Computed values

AuCo4Ta [F-43m, No. 216] / LDA / volume: 11.9 Å³ per atom
Ti3MoC3N [R3m], -0.75% biaxial strain in the (10-10) plane / r²SCAN / volume: 9.9 Å³ per atom
WS2 (tungsten(IV) sulfide) [P-6m2, No. 187], P = 1 GPa / HSE06+D3 / volume: 18.0 Å³ per atom; vs observed: WS2 (R3m) at ambient pressure: volume 17.74 Å³/atom (diffraction)
SnHgCu2Te4 [C2, No. 5] / HSE06 / volume: 30.4 Å³ per atom
WAs [I4_1md, No. 109] / HISS+SOC / volume: 15.8 Å³ per atom
Ge2TeSe [P4/mmm, No. 123], under uniaxial strain of -0.5% in the [110] direction / rev-vdW-DF2 / volume: 24.6 Å³ per atom
Ir2Si [Fm-3m, No. 225] / r²SCAN / volume: 14.8 Å³ per atom
NaSrPbNbO6 [F-43m] / TPSS / volume: 14.3 Å³ per atom